Formula	Symmetry	Case	Method	Remark	Result	experiment
La2FeAlO6	No. 123	-	DFT (LDA)	doubtful	maximum spin magnetic moment on a single atom 2.305 μ_B	-
alpha-quartz SiO2	P3121	+2% biaxial strain in the (0001) plane, other dimensions held	PBE+D3(BJ)	-	strain energy 2.557 meV/atom; mean in-plane normal stress in the tension-positive convention 1.708 GPa	-
body-centered cubic Co	-	-	DFT-PBE	-	total magnetic moment per atom 1.7 μB/atom	saturation moment per atom 1.41 μB (bcc)
AlBP2	No. 12	-	LAK	-	theoretical energy band gap 0.0 eV	-
Ag	No. 229	-	PBE+rVV10L	-	density of electronic states g(E) within roughly 0.2 eV on either side of the Fermi level 0.286 states/eV per atom; mean carrier speed at the Fermi energy 13.66 10⁵ m/s; elastic modulus C11 92.51 GPa; elastic modulus C12 101.7 GPa; elastic modulus C44 59.30 GPa	-
SnGeSe2	Pmc21	-3% uniaxial strain along [100]	rVV10	-	strain energy 3.444 meV/atom; axial stress under uniaxial loading (tensile positive) -1.375 GPa	-
TaSiC2	No. 156	-4.5% axial strain along [11-20] at fixed cross-section	PET-OMat-S (machine-learned potential)	-	strain energy 29.16 meV/atom; axial stress under uniaxial loading (tensile positive) -17.32 GPa	-
fluorite-type SrCl2	Fm-3m	+1.5% shear strain between [110] and [001]	GW (G0W0 from PBE)	-	theoretical minimum vertical band gap 7.882 eV	unstrained SrCl2 (Fm-3m): band gap 7.5 eV (Cl K and L2)